According to LAK, a MgS3Zn2(100) slab (Cmc21, orthorhombic) (5.8-Å-thick slab) (remark: doubtful: it includes the strain energy of another functional's geometry) has a surface energy of 0.6 J/m2. At the PET-OMat-S (machine-learned potential) level, a neutral Ru vacancy (next to 12 Ru) in Ru3Co (P-6m2) (36-atom cell, Co-rich) shows an E_form of 2.8 eV. According to HSE06, a GeNi3Si(11-20) slab (P-6m2, hexagonal) (9.5-Å-thick slab) (remark: doubtful: it includes the strain energy of another functional's geometry) has a surface energy of 1.7 J/m2. At the r²SCAN level, In5Pd6Zn (C2/m, monoclinic) shows a near-Fermi-level density of states (DOS, window half-width ≈ 0.4 eV) of 0.330 states/eV per atom. At the r²SCAN+D3(BJ)-ATM level, a HgK2Te2(010) slab (C2/m, monoclinic) (3.5-Å-thick slab) shows a surface energy of 0.2 J/m2. According to r²SCAN, a SnTi2(10-10) slab (P63/mmc, hexagonal) (8.1-Å-thick slab) has a surface energy of 1.8 J/m2. At the PBEsol level, a Si6TaVW(100) slab (Fmm2, orthorhombic) (9.1-Å-thick slab) shows a work function φ of 4.2 eV. According to HSE06, a neutral vacant Ag site (Va_Ag) (site 3 of 4) in Ag5Al7 (Pm, monoclinic) (24-atom supercell) has a near-Fermi-level density of states (DOS, window half-width ≈ 0.4 eV) of 0.256 states/eV per atom. According to BEEF-vdW, a Bi2GaIn(110) slab (I-42d, tetragonal) (6.9-Å-thick slab) (remark: doubtful: it includes the strain energy of another functional's geometry) has a surface energy of 0.3 J/m2. At the PET-OMAD-S (machine-learned potential) level, BaCaZn (I4mm) shows a volume of 34 Å³ per atom. According to r²SCAN, the (11-20) surface of Au2SnSb (R3m) (10.3 Å film) has a work function φ of 4.4 eV. At the PET-OMat-S+D3(BJ) (machine-learned potential) level, Mo4S10W (Cm, monoclinic) (remark: without LO-TO splitting) shows a highest-frequency Γ mode without LO–TO splitting of 450 1/cm. According to r²SCAN, Cu substituting for Ag in SrAg2GaGe (I4mm) (1 in 10) has a lattice parameter a of 4.511 Å, a c-axis length of 10.46 Å, an average distance from the dopant site to its 4 nearest neighbors of 2.499 Å and a relative variation of the volume per atom of -1.366 %. At the PBEsol level, La4Pt (I4/m) shows a near-Fermi-level density of states (DOS, window half-width ≈ 0.4 eV) of 1.271 states/eV per atom. At the r²SCAN level, AuNi6Zn5 (P2/m, monoclinic) shows a near-Fermi-level density of states (DOS, window half-width ≈ 0.4 eV) of 0.426 states/eV per atom. According to r²SCAN+SOC, neutral Ge on the Al site (Ge_Al) in Al4FeGe2Y2 (I4/mmm, tetragonal) (36-atom supercell) has a near-Fermi-level density of states (DOS, window half-width ≈ 0.4 eV) of 0.333 states/eV per atom. At the PBEsol level, Cd incorporated on the Au sublattice (Cd_Au) in AuBaMg2 (R3m, rhombohedral) (substituted fraction x = 1/8) (remark: doubtful) shows an energy of substitution of 1.1 eV. According to rMS-RPBEl, La4O12Ti3 (R-3, rhombohedral) has a calculated widest band gap in the vicinity of the Fermi level of 3.342 eV and a calculated HOMO-LUMO gap of 3.342 eV. Experiment gives it a band gap of 3.95 eV (powder, diffuse reflectance onset). According to HSE06, an As2La4STe(110) slab (Imma, orthorhombic) (15.3-Å-thick slab) (remark: doubtful: it includes the strain energy of another functional's geometry) has a surface energy of 0.5 J/m2. According to HSE06, a neutral vacant Ga site (Va_Ga) (site 1 of 4) in Al4AsGa4P7 (R3m, rhombohedral) (48-atom supercell) has a calculated widest band gap in the vicinity of the Fermi level of 0.842 eV and a calculated HOMO-LUMO gap of 0.000 eV. At the WC level, a Mo8TaW3(001) slab (Immm, orthorhombic) (14.2-Å-thick slab) shows a near-Fermi-level density of states (DOS, window half-width ≈ 0.2 eV) of 0.747 states/eV per atom. According to optB88-vdW, Br incorporated on the Se sublattice (Br_Se) (site 2 of 5) in Hf5S3Se5Te2 (P3m1, trigonal) (substituted fraction x = 1/15) (remark: doubtful: it includes the strain energy of another functional's geometry) has an energy of substitution of -0.1 eV. According to HSE06, CrN2Nb2Ta (P4/nmm, tetragonal) has a calculated bandgap of 0.0 eV. At the HSE06 level, an AgCa6Ga5(010) slab (Cmmm, orthorhombic) (15.3-Å-thick slab) (remark: doubtful: the cells may differ in a second way, such as a distortion that only some of them made, so their differences needn't come from the stated change) shows a work function φ of 3.2 eV. At the HISS level, a Cs3I5Rb2(100) slab (C2/m, monoclinic) (22.9-Å-thick slab) shows an electron affinity (EA) of 1.6 eV. At the HSE06 level, Rh incorporated on the Al sublattice (Rh_Al) in purple plague (Al2Au) (Fm-3m, cubic) (substituted fraction x = 1/32) (remark: doubtful) shows an energy of substitution of 0.8 eV. According to r²SCAN-L, neutral Sn on the Ag site (Sn_Ag) in Ag2Pd9Sn (P4/mmm, tetragonal) (24-site supercell, all Δμ = 0 relative to the elemental phases) (remark: doubtful: it includes the strain energy of another functional's geometry) has an E_form of -1.6 eV. At the PBEsol level, N5NbY4 (I4, tetragonal) shows a near-Fermi-level density of states (DOS, window half-width ≈ 0.2 eV) of 0.272 states/eV per atom. According to HSE12s, In2Rh3Ti (P4/mmm, tetragonal) has a volume of 16 Å³ per atom. At the PBEsol level, Ti (R-3m) shows a near-Fermi-level density of states (DOS, window half-width ≈ 0.2 eV) of 1.238 states/eV per atom and an average Fermi velocity of 2.743 10⁵ m/s. According to r²SCAN+SOC, a GaGeLaZn2(010) slab (Imm2, orthorhombic) (8.6-Å-thick slab) has a work function φ of 3.9 eV. According to r²SCAN, a neutral Rh interstitial in Y6RhTe2 (P31m) (27-atom cell) has a near-Fermi-level density of states (DOS, window half-width ≈ 0.4 eV) of 0.866 states/eV per atom.